DFT results

r2SCAN+U gives MnPd3O6 in Cmmm a largest atomic moment of 4.20 μB, a magnetisation of 0.00 T and a lead of parallel spins over the best other order of -30 meV per magnetic atom.
r²SCAN predicts that Al1 Co4 Mn3 in No. 139 has a largest atomic moment of 3.01 μB, a magnetisation of 1.54 T, a size of the spin polarisation at Fermi level of 89 % and a lead of parallel spins over the best other order of 95 meV per magnetic atom.
vdW-DF-cx predicts that F6 Li3 Zn1 in No. 146 (remark: the magnetic order is undecided) has a largest atomic moment of 0.24 μB, a magnetisation of 0.12 T, a size of the spin polarisation at Fermi level of 100 % and a lead of parallel spins over the best other order of 18 meV per magnetic atom.
r2SCAN+U gives F7 K1 V1 Zr1 in No. 52 (remark: the magnetic order is undecided) a largest atomic moment of 2.28 μB, a magnetisation of 0.25 T and a lead of parallel spins over the best other order of 0.0 meV per magnetic atom.
r²SCAN gives Co7 V1 in No. 225 a largest atomic moment of 2.07 μB, a magnetisation of 1.29 T and a size of the spin polarisation at Fermi level of 76 %.
r2SCAN+rVV10 predicts that Co1 Pd1 Sb2 in No. 164 has a largest atomic moment of 0.52 μB, a magnetisation of 0.00 T, a size of the spin polarisation at Fermi level of 0.00 % and a lead of parallel spins over the best other order of -8 meV per magnetic atom.
r2SCAN+U predicts that Ca1 La1 Mn1 Nb1 O6 in No. 7 has a largest atomic moment of 4.19 μB, a magnetisation of 0.00 T and a lead of parallel spins over the best other order of -7 meV per magnetic atom.
r²SCAN predicts that Co1 Ru1 Se4 in No. 14 has a largest atomic moment of 1.20 μB, a magnetisation of 0.11 T, a size of the spin polarisation at Fermi level of 97 % and a lead of parallel spins over the best other order of 13 meV per magnetic atom.
r²SCAN gives Al1 Mn2 Pd4 Sn1 in No. 166 a largest atomic moment of 4.11 μB, a magnetisation of 0.84 T, a size of the spin polarisation at Fermi level of 2 % and a lead of parallel spins over the best other order of 15 meV per magnetic atom.
r2SCAN+U gives perovskite TlCrO3 a largest atomic moment of 2.41 μB, a magnetisation of 0.00 T and a lead of parallel spins over the best other order of -21 meV per magnetic atom. As measured, it has an ordered moment of 2.46 μB (for Cr, at 1.5 K, by neutron diffraction, on a polycrystal).
r²SCAN predicts that L12 Ni3Pt has a largest atomic moment of 0.90 μB, a magnetisation of 0.70 T, a size of the spin polarisation at Fermi level of 76 % and a lead of parallel spins over the best other order of 82 meV per magnetic atom. In the lab, it shows a saturation moment per atom of 0.415 μB (Cu3Au type, 0 K, ordered state).
r2SCAN+rVV10 gives ordered CeSb0.8As0.2 in No. 139 a largest atomic moment of 1.02 μB, a magnetisation of 0.00 T, a size of the spin polarisation at Fermi level of 0.00 % and a lead of parallel spins over the best other order of -10 meV per magnetic atom.
r²SCAN gives La2CuAg in Amm2 (remark: the magnetic order is undecided) a largest atomic moment of 0.06 μB, a magnetisation of 0.04 T and a size of the spin polarisation at Fermi level of 8 %.
r2SCAN+U predicts that Ti2O3 (dititanium trioxide) in No. 15 (remark: the magnetic order is undecided) has a largest atomic moment of 0.64 μB and a magnetisation of 0.00 T.
r²SCAN gives V2Cu in Immm a largest atomic moment of 1.11 μB, a magnetisation of 0.00 T and a size of the spin polarisation at Fermi level of 0.00 %.
r²SCAN gives Mn1 O7 Te1 V2 in No. 2 a largest atomic moment of 3.97 μB, a magnetisation of 0.57 T and a lead of parallel spins over the best other order of 1 meV per magnetic atom.